Simulation summary

When amorphous indium zinc oxide (1:3 In:Zn) with one O replaced by N (original O-site coordination: 1 Zn + 3 In at 2.02, 2.11, 2.11 and 2.45 Å, respectively) is calculated with DFT-HSE06 (remark: a learned potential made the glass; not checked against measurements, and a related check on crystals missed; one site in one model), the transition level above valence band (+1/-1) is 1.56 eV. When a Ga atom (neighbours O at 1.81, 1.82 and 1.92 Å; H at 1.65 Å; nearest metal In at 3.14 Å; 1.65 Å from the defect) at an O vacancy holding one H (charge +1; as H on metal; the missing O was bonded to 2 In and 1 Ga; nearest metals Ga at 1.7 Å, In at 2.0 Å, In at 2.4 Å, Ga at 3.3 Å and Zn at 3.8 Å) in amorphous InGaZnO4 of low density (4.75 g/cm³) is calculated with LAK ΔSCF on r2SCAN geometries (remark: not checked against measurements; a learned potential made the glass; without the cell's charged background, about 0.2 eV higher per unit of positive charge), the core-level Ga 2p binding-energy shift (relative to its element's mean in the defect-free film) is 0.44 eV. When the F(O)–F(O) center in monoclinic hafnia (lowest-energy structure taken separately for each charge) is calculated with DD-r2SCAN (remark: not checked against measurements), the transition level above valence band (0/-1) is 6.00 eV, the pressure coefficient of the transition level's height above the valence band (0/-1) is 16 meV/GPa and the pressure coefficient of the transition level's depth below the conduction band (0/-1) is -8 meV/GPa. We ran PBEsol on r2SCAN geometries on W substituting for Ta at the (112) coherent twin boundary in tantalum (Ta) (space group Im-3m, no. 229) (after a lateral shift from the ideal structure) (remark: not checked against measurements) and found that its segregation energy (on the site nearest the fault plane, negative if bound) is 0.178 eV and its segregation energy (on the lowest site near the fault, negative if bound) is 0.027 eV. When Al(CH3CH(CH2)CH3)2(CH2CHCH2) adsorbed on Al/Rh-terminated RhAl(110) is calculated with optB88-vdW//rev-vdW-DF2 (remark: the same calculation in rev-vdW-DF2 missed its lab check on binding energies; a bond is so stretched that an adsorbate may be little more than its pieces), the harmonic free energy of adsorption at 10 Pa (200 °C) is -1.17 eV, the harmonic free energy of adsorption at 10 Pa (300 °C) is -0.86 eV and the harmonic free energy of adsorption at 10 Pa (400 °C) is -0.56 eV. We ran ωB97M-V//ωB97X-D3(BJ) on the gas-phase dissociative ionization e⁻ + BiPh2 → BiPh + Ph⁺ + 2 e⁻ (remark: not checked against measurements) and found that its thermochemical threshold energy at 0 K is 10.35 eV. We ran HSE06-D3(BJ)//r2SCAN+rVV10 on the reaction O-H* + Ru(tmm)(CO)3 → O-Ru(CO)3(tmm·H)* (Ru(tmm)(CO)3 = tricarbonyl(trimethylenemethane)ruthenium) at a full inhibitor layer of butyl(dimethylamino)dimethylsilane (bound by SiMe2(nBu)(NMe2) + H* → SiC6H15* + C2H7N; 2.1 per nm²) on a-SiO2 with an OH site density of 4.1 sites/nm² (lateral cell area: 1.45 nm²) (remark: not checked against measurements; from a constrained structure, not a true saddle; one patch of a glass that a learned potential made; the slab has a lower form) and found that its transition-state energy (relative to the separated reactants) is 1.12 eV, its activation barrier (from the adsorbed state) is 1.58 eV and its shift of the transition-state energy by the inhibitor (inhibited less uninhibited surface, each at its best site) is 1.01 eV. When the reaction Al(N(CH3)2)3(g) + SiH4(g) → Al(N(CH3)2)2(SiH3)(g) + HN(CH3)2(g) is calculated with transition-state theory with Eckart tunneling on PW6B95-D3(BJ)//ωB97X-D3(BJ) (remark: not checked against measurements), the log10 of the rate constant in cm³ molecule⁻¹ s⁻¹ (100 °C, high-pressure limit) is -26.3, the log10 of the rate constant in cm³ molecule⁻¹ s⁻¹ (200 °C, high-pressure limit) is -23.5, the log10 of the rate constant in cm³ molecule⁻¹ s⁻¹ (300 °C, high-pressure limit) is -21.5 and the log10 of the rate constant in cm³ molecule⁻¹ s⁻¹ (400 °C, high-pressure limit) is -20.1. When the (11-25)[1-100] symmetric tilt grain boundary in hcp Ru is calculated with DFT-PBEsol (remark: not checked against measurements), the work of separation is 5.13 J/m². When FeAl6 (space group Cmcm, no. 63) (DFT-r2SCAN optimised structure, b0 < a0 < c0) is calculated with DFT-r2SCAN, the product ρλ of resistivity and mean free path (constant mean free path, along a) is 59.2 ×10⁻¹⁶ Ω m², the product ρλ of resistivity and mean free path (constant mean free path, along b) is 16.3 ×10⁻¹⁶ Ω m², the product ρλ of resistivity and mean free path (constant mean free path, along c) is 18.3 ×10⁻¹⁶ Ω m² and the product ρλ of resistivity and mean free path (constant mean free path, from the conductivity's mean over directions) is 22.6 ×10⁻¹⁶ Ω m². We ran ωB97M-V//ωB97X-D3(BJ) on gaseous Zn(OCH2CF3) (name: (2,2,2-trifluoroethoxo)zinc) (remark: not checked against measurements) and found that its adiabatic electron affinity is 2.10 eV. When a single Ru adatom on Cu(111) with both in-plane lattice constants reduced by 3% is calculated with r2SCAN+rVV10, the distance to the nearest Cu atom (at its lowest site) is 2.39 Å, the height above the clean surface's outermost atom (at its lowest site) is 1.88 Å, the Bader charge (at its lowest site) is 0.11 e and the magnitude of its Hirshfeld spin moment (at its lowest site) is 2.51 μB. We ran scalar-relativistic CCSD(T) on the Cu + Cd system (two neutral atoms in free space) (lowest electronic state found, head-on collision, vs. center-of-mass energy) (remark: not checked against measurements) and found that its distance of closest approach (at 1 eV) is 1.997 Å, its distance of closest approach (at 3 eV) is 1.835 Å, its distance of closest approach (at 10 eV) is 1.602 Å, its distance of closest approach (at 30 eV) is 1.366 Å, its distance of closest approach (at 100 eV) is 1.101 Å and its distance of closest approach (at 300 eV) is 0.854 Å. When C on O's site in tetragonal PbTiO3 (space group P4mm) (on the 2c site with 2 Ti neighbours at a mean 1.97 Å) is calculated with r2SCAN with HSE06 band edges, the zero phonon line (electron capture at charge -1) is 1.54 eV, the relaxation energy (electron capture at charge -1) is 0.73 eV, the mean phonon energy (electron capture at charge -1) is 56 meV, the lower bound on the Huang Rhys factor (electron capture at charge -1) is 13.0, the classical barrier to nonradiative capture (electron capture at charge -1) is 0.23 eV and the emission width at 300 K (electron capture at charge -1) is 0.53 eV. When the gas-phase dissociative ionization e⁻ + SiH3Ph → SiH3 + Ph⁺ + 2 e⁻ is calculated with CCSD(T)//ωB97X-D3(BJ) (remark: not checked against measurements), the thermochemical threshold energy at 0 K is 12.40 eV. We ran rev-vdW-DF2 on the band of the symmetric N-H stretch of weakly hydrogen-bonded NH2 bonded to Si (the higher in wavenumber of 2 such; 3 modes per cell) at the reacting site after the step N-H* + MoCl5 → N-MoCl4* + HCl on β-Si3N4(0001) with 6.0 NH2 and 6.0 NH per nm² (1.5 nm² cell) (remark: the product may have lower forms) and found that its mean length of the stretching bonds is 1.021 Å. When a Ga atom (neighbours O at 1.83, 1.86 and 1.93 Å; H at 1.58 Å; nearest metal Zn at 2.98 Å; 1.58 Å from the defect) at interstitial H (charge -1; as H on metal; nearest metals Ga at 1.6 Å, In at 2.2 Å, Zn at 3.2 Å, Zn at 3.3 Å and Zn at 3.3 Å) in amorphous indium gallium zinc oxide with an atomic ratio of In:Ga:Zn = 3:1:2 is calculated with DFT-r2SCAN (remark: not checked against measurements; a learned potential made the glass; usually not the lowest form at this charge; without the cell's charged background, about 0.2 eV higher per unit of positive charge; with the core hole its sign may differ), the initial-state Ga 1s binding-energy shift (relative to its element's mean in the defect-free film) is -0.15 eV and the initial-state Ga 1s binding-energy shift (relative to the same atom without the defect) is 0.10 eV. We ran DD-RSH-CAM on Mn on W's site in 2H-WS2 (space group P63/mmc) (remark: less sure for a partly filled d or f shell; a charge may not be stable; this method missed its lab check) and found that its transition level above valence band (-1/-2) is 1.50 eV and its transition level below conduction band (-1/-2) is 0.11 eV. When the point defect Bi(As) in CuAu-ordered GaAlAs2 (space group P-4m2, no. 115) (alloy with an ordered atomic arrangement) is calculated with DFT-HSE06, the only stable charge is 0.00 e. We ran RPBE on rescaled rev-vdW-DF2 geometries on subsurface interstitial O under the Al-terminated Al3Ti(110) surface (1.4 O atoms/nm², most stable site up to 2.15 Å deep) (remark: the same calculation in rev-vdW-DF2 missed its lab check on pure metals) and found that its absorption energy (O taken from gaseous H2O minus H2, negative if exothermic) is 0.01 eV and its energy relative to O on the surface is 1.55 eV. When a C atom (bonded to 1 O at 1.40 Å and 3 C at 1.63 to 1.67 Å; bonded to the added O; 0.9 Å into the 4H-SiC from the interface at the Si face (0001) of 4H-SiC) at a C dangling bond (backed by three C, a C on a Si site of the top layer) with added OH (charge 0; 0.2 Å into the amorphous SiO2 from the interface at the Si face (0001) of 4H-SiC) in a stack of SiO2/4H-SiC (polar faces, model 4) is calculated with DFT-HSE06 (remark: one small model of the interface), the intrinsic-atomic-orbital (IAO) charge of C (ground state) is 0.29 e. When the reaction cyclo[CH2CH2CHCHCH]* → CpH* + H* on Si-terminated C54-TiSi2(111) is calculated with harmonic transition-state theory on rev-vdW-DF2 (remark: this method missed its lab check on barriers), the log10 of the forward rate constant in s⁻¹ (200 °C) is 6.5, the log10 of the forward rate constant in s⁻¹ (300 °C) is 7.6, the log10 of the forward rate constant in s⁻¹ (400 °C) is 8.4 and the log10 of the backward rate constant in s⁻¹ (300 °C, per site at unit coverages) is 9.7. We ran transition-state theory on HSE06-D3(BJ)//r2SCAN+rVV10 on the reaction RuCpEt(CO)2 → Ru(C5H5)(CO)2* + Et* (opening one of the surface's Si-Si bonds; RuCpEt(CO)2 = dicarbonyl(cyclopentadienyl)(ethyl)ruthenium) on silicon (100) surface, 2×1 dimer reconstruction, with one hydrogen atom on each dimer atom (lateral cell area 1.18 nm², under 10 Pa of gas) (remark: r2SCAN+rVV10 missed its lab check on sticking probabilities; with estimated vibrations) and found that its log10 of the net rate per site in s⁻¹, ignoring competing reactions (150 °C) is -20.1, its log10 of the net rate per site in s⁻¹, ignoring competing reactions (250 °C) is -16.4, its log10 of the net rate per site in s⁻¹, ignoring competing reactions (350 °C) is -13.8 and its log10 of the net rate per site in s⁻¹, ignoring competing reactions (450 °C) is -11.9. We ran DFT-r2SCAN on a Zn atom (neighbours O at 2.04, 2.04, 2.07 and 2.20 Å; H at 1.72 Å; nearest metal Zn at 2.86 Å; 1.72 Å from the defect) at an O vacancy holding two H (charge +2; as one H on metal and a hydroxyl; the missing O was bonded to 2 In and 2 Zn; nearest metals In at 2.0 Å, Zn at 2.1 Å, In at 2.7 Å, Zn at 3.3 Å and Zn at 3.4 Å) in amorphous indium zinc oxide with an atomic In:Zn ratio of 2:1 (remark: such values missed their lab check; a learned potential made the glass) and found that its quadrupole coupling C_Q of ⁶⁷Zn is -14.8 MHz and its field-gradient asymmetry η is 0.46. When bis(tert-butylimido)bis(dimethylamido)molybdenum adsorbed on a full inhibitor layer of butanal (bound by butanal → C4H7O* + ½ H2; 5.9 per nm²) on bare Mo(110) (1.54 nm² cell) is calculated with transition-state theory on r2SCAN+rVV10 (remark: not checked against measurements; with estimated vibrations), the log10 of the rate constant of molecular desorption in s⁻¹ (150 °C) is 12.7. When Ni (space group Fm-3m) is calculated with DFT-PBEsol, the lattice constant a is 3.465 Å. Experimentally, Ni (Fm-3m) has a = 3.524 Å (diffraction). We ran B2GP-PLYP-D3(BJ)//ωB97X-D3(BJ) on the InH2 + I⁻ channel of DEA to gaseous InH2I (remark: not checked against measurements) and found that its thermochemical threshold energy at 0 K is 0.19 eV. When α-PbO2-type TiO2 with 4 Ta for Ti and 1 Ti vacancy in 16 formula units (energetically preferred among sampled configurations, mechanically free) is calculated with r2SCAN+rVV10 (remark: this method missed its lab check; the rutile cell can't hold a distortion that may lower it; these methods wrongly put other TiO2 phases below rutile; the α-PbO2-type cell's phonons weren't tested), the energy relative to the rutile phase is -10.9 meV per formula unit. We ran scalar-relativistic ωB97M-V on an isolated pair of neutral S and Hf atoms (lowest electronic state found, relative to the separate atoms) (remark: not checked against measurements) and found that its interaction energy (0.25 Å apart) is 10672.0 eV, its interaction energy (0.3 Å apart) is 6779.1 eV, its interaction energy (0.35 Å apart) is 4527.7 eV, its interaction energy (0.4 Å apart) is 3140.2 eV, its interaction energy (0.45 Å apart) is 2225.1 eV and its interaction energy (0.5 Å apart) is 1595.3 eV. We ran DFT-PBEsol on the (5 -1 1) surface of RuAl (space group Pm-3m) (unreconstructed, vicinal to Al-ended (100), lowest-energy edge termination in PBEsol at midway chemical potentials, whose least coordinated atom is Al with 6 neighbours, stoichiometric) (remark: not checked against measurements) and found that its surface energy (chemical potentials midway between the pure elements' limits) is 1.78 J/m². We ran DFT-r2SCAN on wurtzite AlN with Ca on 4.17% of the cation sites and V on 2.08% of the cation sites (stress-free, one quasi-random Al45Ca2VN48 cell) (remark: not checked against measurements) and found that its lattice constant a is 3.138 Å and its lattice constant c is 5.007 Å. When N2 adsorbed on Rh(111) precovered with 11.9 F per nm² (1.01 nm² cell) is calculated with rev-vdW-DF2, the net Bader charge on the adsorbate is 0.06 e, the work function change on adsorption is -0.21 eV and the highest harmonic wavenumber of the adsorbate is 2286 cm-1.